Ba2CuF6 (Cmce): theory against experiment

### Volume
| source | value | notes |
|---|---|---|
| r²SCAN+U | 15.13 Å³/atom | calculated |
| r²SCAN+rVV10 | 14.68 Å³/atom | calculated |
| GGA-PBEsol | 14.88 Å³/atom | calculated |
| PET-OMat-S (machine-learned potential) | 16.15 Å³/atom | calculated |
| r²SCAN | 15.15 Å³/atom | calculated |
| r²SCAN+U+rVV10 | 14.81 Å³/atom | calculated |
| HSE | 15.47 Å³/atom | calculated |
| PBE0 | 15.47 Å³/atom | calculated |
| GGA-PBE | 16 Å³/atom | calculated |
| experiment | 15.09 Å³/atom | diffraction |